Calculated properties

Within HSE, zirconium pyrophosphate in Pnnm, orthorhombic is found to have a calculated smallest direct gap of 6.113 eV. Within r²SCAN, Hg₂ZnSe₃(112̄0) in P3m1, trigonal (slab thickness = 4.2 Å) is found to have a calculated smallest direct gap of 1.739 eV. Within HISS, the (100) surface of Al3B2As5 in I-4m2 (3.7 Å film) is found to have a calculated smallest direct gap of 2.443 eV. Within HSE06+D3, a sheet of WSTe in Pm (1 layer) is found to have a calculated smallest direct gap of 1.813 eV and a hole mass (harmonic mean over directions) of 0.407 m_e. The (110) surface of CuSbS2 in C2/c (4.9 Å film) was studied in HSE, where its calculated smallest direct gap equals 1.384 eV. As measured, bulk CuSbS2 (Pnma) has a smallest direct gap of 1.6 eV (300 K, optical absorption). Within HSE06+D3, an ultrathin sheet of mercury selenide in Pnma, orthorhombic (2-layer-thick film) is found to have a calculated smallest direct gap of 1.372 eV and a hole mass (harmonic mean over directions) of 0.240 m_e. In the lab, bulk HgSe (F-43m) shows a band gap of 0.0 eV (zero-gap material). CaBe₂P₂(112̄0) in P3̄m1, trigonal (slab thickness = 9.3 Å) was studied in rSCAN, where its calculated smallest direct gap equals 1.842 eV. Within GW (G₀W₀@r²SCAN), SrSiAs₂ in I4̄2d, tetragonal is found to have a calculated smallest direct gap of 1.678 eV. Within HSE12s, CsNa₂F₃(010) in Immm, orthorhombic (slab thickness = 4.6 Å) is found to have a calculated smallest direct gap of 7.381 eV. Within HISS, a (100) slab of palladium tetrafluoride (thickness ≈ 12 Å, Cl substituted for the outermost F) is found to have a calculated smallest direct gap of 1.929 eV. Within GGA-PBEsol, the (110) surface of Sr2RuH6 in Fm-3m (8.0 Å film) is found to have a calculated smallest direct gap of 1.848 eV. Within HSE, KZrF₅(001) in Immm, orthorhombic (slab thickness = 13.7 Å) is found to have a calculated smallest direct gap of 8.134 eV. Cs₃NaTe₄ in Immm, orthorhombic was studied in r²SCAN, where its calculated smallest direct gap equals 0.988 eV. Within HSE12+SOC, the (100) surface of NbAsO5 in P4/n (16.5 Å film) is found to have a calculated smallest direct gap of 4.718 eV. The (100) surface of Cs2CdGeTe4 in I-42m (9.0 Å film) was studied in HSE, where its calculated smallest direct gap equals 2.144 eV. SnGe₄Se₂Te₃ in R3m, rhombohedral was studied in HSE12, where its calculated smallest direct gap equals 0.675 eV and its hole mass (harmonic mean over directions) equals 0.407 m_e. Within GGA-PBEsol, CsKPdH₂(110) in I4mm, tetragonal (slab thickness = 12.0 Å) is found to have a calculated smallest direct gap of 1.380 eV. Within HISS, a (001) slab of LiCaAs (thickness ≈ 8 Å, Cd substituted for the outermost Ca) is found to have a calculated smallest direct gap of 1.810 eV. Within HSEsol, Ga₂Al₃N₅(100) in C2/m, monoclinic (slab thickness = 9.8 Å) is found to have a calculated smallest direct gap of 3.523 eV. As measured, Ga2Al3N5 (alloy, P63mc) has a band gap of 5.0 eV (film, 10 K, band-edge photoluminescence peak). The (11-20) surface of Mg2Cd3SSe4 in R3m (6.3 Å film) was studied in TASK, where its calculated smallest direct gap equals 3.300 eV. Within HSE, KCl3 in P-1 is found to have a calculated smallest direct gap of 4.032 eV. The (010) surface of PbSnSTe in Cm (10.7 Å film) was studied in HISS, where its calculated smallest direct gap equals 1.153 eV. Within HSE, NaPSe₃ in P1̄, triclinic is found to have a calculated smallest direct gap of 2.440 eV. In₂AlAs₃(010) in Imm2, orthorhombic (slab thickness = 18.9 Å) was studied in HSE06@PBE, where its calculated smallest direct gap equals 1.333 eV. Within HSE, potassium bismuth sulfide(101̄0) in P3̄m1, trigonal (slab thickness = 7.0 Å) is found to have a calculated smallest direct gap of 2.654 eV. Experiment gives bulk KBiS2 (alloy, Fm-3m) a band gap of 1.23 eV (diffuse reflectance). The (100) surface of K2MgGeS4 in I-42m (11.4 Å film) was studied in WC, where its calculated smallest direct gap equals 2.831 eV. Al₅P₄Sb in Cm, monoclinic was studied in HSE, where its calculated smallest direct gap equals 1.403 eV. Within HISS, Ca₂HfPbO₆(010) in P2₁/c, monoclinic (slab thickness = 8.7 Å) is found to have a calculated smallest direct gap of 3.925 eV. strontium metatantalate(112̄0) in P3̄1m, trigonal (slab thickness = 10.6 Å) was studied in HISS, where its calculated smallest direct gap equals 6.690 eV. When bulk SrTa2O6 (orthorhombic, Pnma) is measured, the band gap is 4.4 eV. An ultrathin sheet of CdAt₂ in R3̄m, rhombohedral (1-layer) was studied in LDA, where its calculated smallest direct gap equals 2.048 eV. Na₃Sr₃Sb₂Bi(101̄0) in P6̄2m, hexagonal (slab thickness = 21.3 Å) was studied in HSE, where its calculated smallest direct gap equals 0.868 eV. The (100) surface of Rb2NaZrOF5 in I4mm (9.2 Å film) was studied in GGA-PBEsol, where its calculated smallest direct gap equals 4.439 eV.